Computed values

Crystal; Space group; Theory; Remark; E_form [eV atom⁻¹]; experiment
W2Sn3S6Se4; P3m1; DFT-HSE06; doubtful: it includes the strain energy of another functional's geometry; -0.29; -
In7P3As3Sb; Imm2; AM05; doubtful: it includes the strain energy of another functional's geometry; -0.19; -
AgLiIn2Te4; I-4; PET-OMat-S+D3(BJ) (machine-learned potential); -; -0.39; -
CdCu2GeS4; Aem2; DFT-HSE06; -; -0.50; -
Sb5AlN3As3; P3m1; DFT-r2SCAN; -; 0.31; -
LiBa2CuP2; P-6m2; DFT-r2SCAN; -; -0.98; -
GeIn2Te4; I-4m2; DFT-PBEsol; -; -0.11; -
Ge3ZnS3Se; R3m; PET-OMat-S (machine-learned potential); doubtful: it relaxed to a cell whose proportions differ from the given one's by over 8%; -0.30; -
Al3Pd4Hf; R-3m; PET-OMAD-S (machine-learned potential); -; -0.84; -
MgY2Ni4Sn3; P-4m2; r²SCAN+rVV10; doubtful: it includes the strain energy of another functional's geometry; -0.49; -
Ga2Sc3In2N7; I4mm; DFT-r2SCAN; -; -0.92; -
Ga7PAs4Sb2; R3m; DFT-PBEsol; -; -0.24; -
IrMo3V4; P4/mmm; SevenNet-0 (machine-learned potential); -; -0.28; -
211 MAX phase AlV2C; -; DFT (LDA); doubtful: it includes the strain energy of another functional's geometry; -0.57; formation enthalpy = -0.4879 eV/atom (298 K, from measured equilibrium temperature)
SnTaSe2; P6_3/mmc; rev-vdW-DF2; -; -0.65; -
AuSn3Ag12; Fmm2; DFT-r2SCAN; -; 0.00; -